Simulation summary

Compound & Symmetry & System & Functional & Remark & Result & lab value \\
\hline
Al2 In1 Sb3 & No. 156 & - & PBEsol & without LO-TO splitting & maximum zone-center phonon frequency (no LO-TO splitting) 317 cm-1 & - \\
TiMoIr3Co3 & Pm & - & PBE & - & mean atomic volume 13.2 Å³/atom & - \\
NiY2O4 & I4/mmm & - & r²SCAN & - & net magnetic moment μ 0.28 Bohr magnetons per atom & - \\
Ge1 S1 Sn1 Te1 & No. 160 & applied [1-100]–[0001] shear of +3.38% & HSE06@PBE & - & computed E_g^dir 0.457 eV & - \\
Hg1 Pb1 Pt10 Si2 & No. 47 & - & LDA & - & computed electronic band gap 0.00 eV & - \\
Pt3 Ru5 & No. 187 & +2.4% biaxial strain parallel to (0001) & PBEsol+SOC & - & computed electronic band gap 0.00 eV & - \\
Ge1 Pt2 Si1 Ti2 & No. 115 & +1.5% biaxial strain parallel to (001) & PBEsol & doubtful & static dielectric constant ε_0 24.0 & - \\
C1 Cu3 S1 & No. 38 & - & PBE & - & formation energy 0.53 eV/atom & - \\
alpha-BiBO & - & +0.75% biaxial strain parallel to (100) & PET-MAD-S 1.6 (machine-learned potential) & doubtful: it relaxed to a cell whose proportions differ from the given one's by over 8% & min. optical phonon freq. at Γ (imag. as negative) 132.7 cm-1 & - \\
Al1 Co1 Ir1 Ti1 & No. 47 & - & PBEsol & - & D(E) averaged from about 0.2 eV below to about 0.2 eV above E_F 0.541 states/eV per atom; Fermi velocity averaged over the Fermi surface 3.658 10⁵ m/s & - \\
Co1 Cu4 Ni2 & No. 44 & - & PBE & - & mean atomic volume 11.5 Å³/atom & - \\
Mo1 O6 W1 & No. 25 & under an applied pressure of 20 GPa & PBE0@PBE & - & computed E_g^dir 2.730 eV & - \\
Ge1 N2 O1 Si1 & No. 8 & -0.5% biaxial strain parallel to (001) & PET-OMat-S (machine-learned potential) & - & mean atomic volume 13.1 Å³/atom & - \\
Cs2 Cu2 Se4 Ti1 & No. 132 & -3% biaxial strain parallel to (001) & HSE06 & - & computed electronic band gap 2.03 eV & - \\
CsCl-type RuGa & - & - & PBEsol & - & D(E) averaged from about 0.2 eV below to about 0.2 eV above E_F 0.889 states/eV per atom; Fermi velocity averaged over the Fermi surface 4.839 10⁵ m/s & - \\
F4 H3 K1 & No. 167 & +4.5% uniaxial deformation along [1-100] & PBE & - & mean transverse strain ε_trans -2.325 % & - \\
O9 Pb3 Sn1 Zr2 & No. 6 & - & MACE-MPA-0 (machine-learned potential) & - & formation energy -2.24 eV/atom & - \\
Nb1 O8 Ti2 W1 & No. 8 & +0.5% biaxial strain parallel to (001) & r²SCAN & - & largest Ti–ligand distance in the first coordination shell 2.189 angstrom; perpendicular strain ε_⊥ along the (001) normal -0.262 % & - \\
Ca1 Hf2 O6 Pb1 & No. 123 & - & r²SCAN & - & formation energy -3.10 eV/atom & - \\
I3 In1 Pb1 & No. 63 & - & PET-MAD-S 1.6 (machine-learned potential) & without LO-TO splitting & maximum zone-center phonon frequency (no LO-TO splitting) 104 cm-1 & - \\
cubic perovskite KTO & - & -1% biaxial strain parallel to (001) & PET-OMat-S (machine-learned potential) & without LO-TO splitting & maximum zone-center phonon frequency (no LO-TO splitting) 541 cm-1 & unstrained KTaO3 (Pm-3m): highest zone-centre phonon = 543 cm⁻¹ (powder, 300 K, infrared reflectivity) \\
Mg1 Pb4 Se3 Te2 & No. 8 & applied [100]–[010] shear of +1.5% & HSE06@PBE & - & computed E_g^dir 1.289 eV & - \\
Co20Ga3C6 & Fm-3m & - & PBE & - & net magnetic moment μ 0.54 Bohr magnetons per atom & - \\
K2 Nb1 O6 Ta1 & No. 123 & - & PBE & doubtful: it includes the strain energy of another functional's geometry & formation energy -2.60 eV/atom & - \\
P1 Pb1 S3 & - & 2D slab & LDA & - & computed E_g^dir 1.988 eV & - \\
Cu2 Ga1 In1 O4 & No. 164 & - & PBE & - & effective mass of electrons 0.44 m0 & - \\
ZrCo6Ge3Si3 & P-6m2 & - & SevenNet-l3i5 (machine-learned potential) & - & formation energy -0.46 eV/atom & - \\
ZrTiSe4 & P4/nbm & - & PBE & - & crystal density 5.430 g cm⁻³; ⟨d_NN⟩ 2.541 angstrom; a-axis length 6.626 angstrom; lattice constant c 6.338 angstrom; mean first-shell distance at the Se site 2.483 angstrom & - \\
Te4 Ti1 Zr1 & - & 2D slab, strained +2.4% along both in-plane axes & PBEsol & - & computed electronic band gap 0.00 eV & - \\
AuSbAsCl & P3m1 & at 4 GPa & PBE+D3(BJ) & - & mean atomic volume 21.2 Å³/atom & - \\
Nb1 P2 Ta1 & No. 59 & - & SevenNet-l3i5 (machine-learned potential) & - & min. optical phonon freq. at Γ (imag. as negative) -42.90 cm-1 & - \\
8H-silicon carbide & - & +3% biaxial strain parallel to (0001) & PBEsol & - & computed electronic band gap 1.50 eV & unstrained SiC (8H, P63mc): band gap = 2.86 eV (indirect, exciton gap) \\